Task: estimate the rSCAN result for trigonal In6NP3Sb2 [No. 156] (-2.4% axial strain in the [1-100] direction) (remark: doubtful: the k-mesh, or the interpolation on it, may be too coarse).
Answer: DOS near E_F (about ±0.4 eV) 0.074 states/eV per atom

Q: What does DFT-r2SCAN give for rhombohedral RuCo [No. 166]?
A: The DOS near E_F (about ±0.4 eV) is 1.088 states/eV per atom and the largest on-site spin moment is 1.958 μB.

Task: estimate the DFT (LDA) result for tetragonal YSc2As3 [No. 123].
Answer: DOS near E_F (about ±0.4 eV) 0.143 states/eV per atom

Q: What does PBE+D3(BJ) give for monoclinic Ta2Mo2S5Se3 [No. 6] (-0.5% (001) biaxial strain) (remark: doubtful)?
A: The DOS near E_F (about ±0.4 eV) is 0.463 states/eV per atom.

Task: estimate the DFT-PBE result for CoAl5 [R-3c].
Answer: DOS near E_F (about ±0.4 eV) 0.564 states/eV per atom

Task: estimate the DFT-PBEsol result for rhombohedral Mn2Pt2GaBi [No. 160] (collinear AFM, moments changing sign from one (0001) plane to the next).
Answer: DOS near E_F (about ±0.4 eV) 0.601 states/eV per atom, near-E_F spin polarization -13.81 %, largest on-site spin moment 4.128 μB and energy difference ΔE with respect to the ferromagnetically initialised state 69.45 meV per Mn atom

Q: What does DFT-PBEsol give for one-dimensional long-period superstructure PdCu3 [No. 123] (at a pressure of 1.5 GPa)?
A: The DOS near E_F (about ±0.4 eV) is 0.298 states/eV per atom.

Task: estimate the DFT-PBEsol result for orthorhombic RuCoIrPtSi8 [No. 25] (+2.4% (001) biaxial strain).
Answer: DOS near E_F (about ±0.4 eV) 0.321 states/eV per atom

Q: What does DFT-PBEsol give for orthorhombic BaCuF4 [No. 36] (-2% axial strain in the [100] direction)?
A: The DOS near E_F (about ±0.4 eV) is 0.340 states/eV per atom and the E_strained − E_unstrained is 0.624 meV per atom.

Q: What does r2SCAN+SOC give for Ta2W3Ge2Si8 [Fmm2]?
A: The DOS near E_F (about ±0.4 eV) is 0.237 states/eV per atom.

Task: estimate the DFT (LDA) result for WNbV2O8 [Cmmm] (remark: doubtful).
Answer: DOS near E_F (about ±0.4 eV) 0.600 states/eV per atom, near-E_F spin polarization 10.20 % and largest on-site spin moment 0.616 μB

Q: What does DFT (LDA) give for TaWCrC [P3m1]?
A: The DOS near E_F (about ±0.4 eV) is 0.804 states/eV per atom and the relative energy vs. the P-3m1 ordering with 0% heteroatomic pairs is -8.794 meV per atom.

Q: What does DFT-PBE give for HfTiV2O8 [Imm2] (+1.6% biaxial strain in the (001) plane, other dimensions held)?
A: The DOS near E_F (about ±0.4 eV) is 0.325 states/eV per atom, the near-E_F spin polarization is 95.95 % and the largest on-site spin moment is 1.168 μB.

Q: What does DFT-PBEsol give for Nb3AsP2 [Cm]?
A: The DOS near E_F (about ±0.4 eV) is 0.276 states/eV per atom.

Task: estimate the DFT-r2SCAN result for spinel CuCrTiS4 [No. 74] (+1% (100) biaxial strain).
Answer: DOS near E_F (about ±0.4 eV) 0.158 states/eV per atom, near-E_F spin polarization 20.78 %, largest on-site spin moment 2.995 μB, E_strained − E_unstrained 1.822 meV per atom and mean in-plane stress (negative in compression) 1.769 GPa

Q: What does DFT-PBE give for Pd5CuSn6 [P-3m1]?
A: The DOS near E_F (about ±0.4 eV) is 0.435 states/eV per atom.

Q: What does WC give for monoclinic ordered W0.25Mo0.75 [No. 10]?
A: The DOS near E_F (about ±0.4 eV) is 0.614 states/eV per atom.

Task: estimate the PW91 result for monoclinic PbSi5C2Ge4 [No. 6] (in the SnSi5C2Ge4 lattice) (remark: doubtful).
Answer: DOS near E_F (about ±0.4 eV) 0.226 states/eV per atom

Task: estimate the DFT-r2SCAN result for rhombohedral HfNb5N6 [No. 155].
Answer: DOS near E_F (about ±0.4 eV) 0.267 states/eV per atom

Q: What does DFT (LDA) give for monoclinic SnSi5C2Ge4 [No. 8]?
A: The DOS near E_F (about ±0.4 eV) is 0.063 states/eV per atom.

Task: estimate the DFT-r2SCAN result for orthorhombic TiCrO4 [No. 31] ([010], [001] shear strain component = +0.75%).
Answer: DOS near E_F (about ±0.4 eV) 0.158 states/eV per atom, near-E_F spin polarization 100 % and largest on-site spin moment 1.756 μB

Q: What does DFT-r2SCAN give for tetragonal Lu2CuGa8 [No. 123]?
A: The DOS near E_F (about ±0.4 eV) is 0.340 states/eV per atom, the VRH shear modulus G is 38.80 GPa, the Hill Young's modulus E_H is 100.3 GPa, the C11 is 133.3 GPa, the C12 is 49.75 GPa and the C13 is 54.14 GPa.

Q: What does DFT-r2SCAN give for FeCo2Pt [Cm]?
A: The DOS near E_F (about ±0.4 eV) is 0.822 states/eV per atom, the near-E_F spin polarization is -67.30 % and the largest on-site spin moment is 3.083 μB.

Task: estimate the DFT (LDA) result for monoclinic Sn2W2S7Se [No. 6].
Answer: DOS near E_F (about ±0.4 eV) 0.350 states/eV per atom

Task: estimate the PW91 result for tetragonal PtTi [No. 123].
Answer: DOS near E_F (about ±0.4 eV) 1.161 states/eV per atom

Q: What does AM05 give for HfNbTi2O8 [Pmmm]?
A: The DOS near E_F (about ±0.4 eV) is 0.416 states/eV per atom.

Task: estimate the DFT-PBEsol result for Ag2ZnSnTe4 [Ama2].
Answer: DOS near E_F (about ±0.4 eV) 0.373 states/eV per atom and ΔE relative to the I-4 configuration 57.39 meV per atom

Q: What does DFT (LDA) give for trigonal ordered PtS0.75Se1.25 [No. 156] (-0.8% (0001) biaxial strain)?
A: The DOS near E_F (about ±0.4 eV) is 0.224 states/eV per atom.

Q: What does DFT-PBE give for pyrite iron diselenide (remark: doubtful)?
A: The DOS near E_F (about ±0.4 eV) is 0.182 states/eV per atom.

Q: What does r2SCAN+rVV10 give for tetragonal Ca3ZrOsO7 [No. 107]?
A: The DOS near E_F (about ±0.4 eV) is 0.171 states/eV per atom, the near-E_F spin polarization is -47.72 % and the largest on-site spin moment is 0.957 μB.

Q: What does DFT-r2SCAN give for monoclinic W3MoGeSi7 [No. 8] (-1.2% (001) biaxial strain)?
A: The DOS near E_F (about ±0.4 eV) is 0.105 states/eV per atom, the E_strained − E_unstrained is 6.796 meV per atom and the mean in-plane stress (negative in compression) is -6.744 GPa.

Q: What does RPBE give for C14 Laves phase TiFe2 [No. 194] (remark: doubtful)?
A: The DOS near E_F (about ±0.4 eV) is 1.035 states/eV per atom, the near-E_F spin polarization is -11.07 % and the largest on-site spin moment is 1.928 μB.
Experimentally, it has an ordered moment of 1.4 μB (for Fe, the largest, on the 6h site, at 4 K).